compound	space group	case	theory	result	experiment
WSTe	R3m, #160	2D sheet, 1 ML	DFT-HSE06	calculated energy gap 1.9 eV	-
KMgScN$_2$	P$\bar{4}$m2, #115	In$_{Mg}$ defect, 1 out of 8	MACE-MPA-0 (machine-learned potential)	substitutional energy 1.7 eV	-
HfGeO$_4$	Cmmm, #65	(100)-oriented surface, film thickness 6.6 Å	optB86b-vdW	calculated minimum direct band gap 1.542 eV	-
Na2Se	I4/mmm	-	DFT-PBE	average volume per atom 27 Å3/atom	Na2Se (Fm-3m): volume 26.31 Å³/atom (diffraction)
SnSi$_5$C$_6$	P3m1, #156	N$_{C}$ defect (site 3 of 6), with 16.7% nitrogen	DFT-r2SCAN	calculated gap between the highest occupied and lowest unoccupied levels 0.000 eV	-
HfTaSe$_4$	P2/m, #10	2D sheet, 1 ML	PBE+D3(BJ)	cleavage energy E$_{cl}$ 0.5 J/m^2	-
WNbO4	Cmmm	(010) surface, 10.6 Å film	DFT-r2SCAN	γ$_{surf}$ 1.4 J/m^2	-
1T-SnSSe	-	2D sheet, 3 layers thick	r²SCAN+D3(BJ)	conduction-band effective mass 0.35 m_0	-
Ru$_3$Co$_4$	C2/m, #12	(100)-oriented surface, film thickness 8.2 Å	DFT (LDA)	average DOS within approximately ±0.2 eV of the Fermi level 1.646 states/eV per atom	-
InGaAlSb$_3$	Imm2, #44	(100)-oriented surface, film thickness 4.4 Å	DFT-PBEsol	mean nearest-neighbour distance 2.648 angstrom; film thickness measured between the outermost atomic centers 2.943 angstrom; shortest nearest-neighbor distance 2.606 angstrom	-
CsI	-	(110) film, about 10 Å thick, with Rb for the outermost Cs	DFT-PBE	E$_{vac}$ − E$_{CBM}$ 2.1 eV	-
alpha-GeSe	Pnma	sheet, 1 layer	HSE06@PBE	calculated energy gap 1.6 eV	GeSe (Pnma): band gap 1.26 eV (nanostructure, 4 layers, diffuse reflectance)